DFT results

We ran PET-MAD-S 1.6 (machine-learned potential) on trigonal TlGeP (space group P3m1) and found that its volume is 26.2 Å³ per atom.

We ran r2SCAN on tetragonal Ir₂PdGa (space group P4/mmm) and found that its calculated band gap is 0.00 eV.

When TiAu2Sn (space group P4/mmm) is calculated with PET-OMAD-S (machine-learned potential), the formation energy is -0.30 eV per atom.

We ran r2SCAN on MnP-type NiSi (space group Pnma) and found that its lattice constant a is 5.136 Å, its lattice constant b is 3.323 Å, its lattice constant c is 5.579 Å, its density is 6.054 g/cm³, its mean distance to the nearest neighbour is 2.264 Å and its shortest distance from Si to its first shell of neighbours is 2.264 Å. In experiments on it, a = 5.186, b = 3.331 Å (orthorhombic Pnma, Pnma setting, powder XRD, on the paper's own axes) and the density is 5.86 g/cm³ (B31 (MnP type)).

We ran RPA@r²SCAN on tetragonal SrIn₂S₄ (space group I422) and found that its formation energy is -1.30 eV per atom.

When trigonal CrTiSi₃C₅ (space group P3m1) (-0.5% biaxial strain parallel to (0001)) is calculated with HSE06, the volume is 11.0 Å³ per atom.

When monoclinic Ag₃In₂GaO₆ (space group C2/m) is calculated with OFR2 (remark: doubtful), the hole mass (harmonic mean over directions) is 0.849 m_e.

When tetragonal PtPdSi₄ (space group P4/mmm) is calculated with PET-OMAD-S (machine-learned potential), the lowest optical phonon at the zone centre (negative if imaginary) is 101.2 cm⁻¹.

When monoclinic Li₂Ga₂S₃Se (space group C2) is calculated with r2SCAN, the hole mass (harmonic mean over directions) is 0.605 m_e.

When trigonal In₄Al₂As₃Sb₃ (space group P3m1) is calculated with HLE17, the calculated band gap is 0.00 eV.

We ran HSE06+D3(BJ) on SiSTe (space group R-3m) and found that its formation energy is -0.24 eV per atom.

When monoclinic HgCd₂STe₂ (space group C2) is calculated with LDA, the bulk modulus is 43 GPa.

We ran PBEsol on tetragonal MnSi₂ (space group I4/mcm) (remark: without LO-TO splitting) and found that its highest zone-center phonon frequency is 426 cm⁻¹.

When tetragonal CsHgF (space group P4/nmm) is calculated with HSE06 (remark: doubtful: it relaxed to a cell whose proportions differ from the given one's by over 8%), the volume is 33.1 Å³ per atom.

When rhombohedral Mg₂Zn₂SSe₃ (space group R3m) (lattice fixed to that of Cd₂Zn₂SSe₃) is calculated with PBEsol, the calculated band gap is 1.41 eV.

When tetragonal SrCa₂AuN (space group P4/mmm) is calculated with LAK, the volume is 24.8 Å³ per atom.

We ran HSE06 on trigonal Ta₂NbSiC₄ (space group P3m1) and found that its density of states within about 0.2 eV of the Fermi level is 0.375 states/eV per atom, its shear modulus (Hill average) is 85.66 GPa, its Young's modulus (Hill average) is 227.5 GPa, its elastic constant C11 is 355.0 GPa, its elastic constant C12 is 139.2 GPa and its elastic constant C13 is 151.0 GPa.

When monoclinic Li₂CdSiSe₂STe (space group Cm) is calculated with PBEsol, the shear modulus (Hill average) is 14.81 GPa, the Young's modulus (Hill average) is 39.26 GPa, the highest zone-centre vibration of the computed cell is 488.3 cm⁻¹, the energy of mixing from Li2CdSiSe3Te and Li2CdSiS3Te in the Cm structure is -3.737 meV/atom, the Poisson's ratio (Hill average) is 0.326 and the longitudinal speed of sound in a polycrystal is 3.733 km/s.

We ran Tersoff (force field) on tetragonal ordered Si₀.₅Ge₀.₅ (space group P4̄m2) (uniaxial strain ∥ [100]: +3%) and found that its volume is 21.6 Å³ per atom.

We ran PBEsol+SOC on VN (space group I4/mmm) (on the lattice of FeN) and found that its calculated band gap is 0.00 eV. Experiment gives unstrained VN (NaCl type, Fm-3m) a band gap of 0 eV (a metal, no gap).

When rhombohedral Ga₂PbBr₆ (space group R3) (-1.5% biaxial strain parallel to (0001)) is calculated with r²SCAN+D3(BJ), the lowest optical phonon at the zone centre (negative if imaginary) is 25.91 cm⁻¹.

We ran optB86b-vdW on tetragonal ScZrSi₂P₂ (space group P4mm) and found that its volume is 17.1 Å³ per atom.

We ran PBEsol on rhombohedral ScAsO₃ (space group R3m) (remark: without LO-TO splitting) and found that its highest zone-center phonon frequency is 732 cm⁻¹.

We ran HSE06 on orthorhombic Ta₄Nb₂Mo (space group Cmmm) and found that its formation energy is 0.04 eV per atom.

When monoclinic ordered GaP₀.₈Sb₀.₂ (space group Cm) is calculated with HSE06, the volume is 21.9 Å³ per atom.

We ran HSE06 on Mg2HfTiAg8 (space group Immm) and found that its calculated band gap is 0.00 eV.

When trigonal Ta₂VPd₉ (space group P3̄m1) is calculated with SevenNet-0 (machine-learned potential), the transverse speed of sound in a polycrystal is 1.990 km/s and the elastic Debye temperature is 268.7 K.

When trigonal Mg₃Cd₂ZnS₆ (space group P3m1) is calculated with r2SCAN, the calculated smallest direct gap is 2.247 eV.

We ran rVV10 on monoclinic ordered Sr₀.₅Ca₀.₅I₂ (space group P2/m) (+1% biaxial strain parallel to (100)) and found that its volume is 42.9 Å³ per atom.

When In2GaNAs2 (space group P3m1) is calculated with PBEsol, the bulk modulus is 73 GPa.

We ran r2SCAN on rhombohedral CsGeCl3 (space group R3m) and found that its volume is 32.1 Å³ per atom.

When tetragonal Ta₃S₂ (space group I4/mmm) is calculated with BEEF-vdW, the calculated band gap is 0.00 eV.